Calculated properties

CaCAs2 [R-3m, no. 166]
functional: PET-OMat-S (machine-learned potential)
K0: 26 GPa

HfWC [P3m1, no. 156]
functional: SevenNet-0 (machine-learned potential)
K0: 249 GPa

AlSb [F-43m], +4.5% biaxial strain in the (001) plane
functional: PBEsol
K0: 44 GPa
experiment: unstrained AlSb (F-43m): bulk modulus 58.2 GPa

RuCuAl2 [P4/mmm, no. 123]
functional: PBEsol
K0: 171 GPa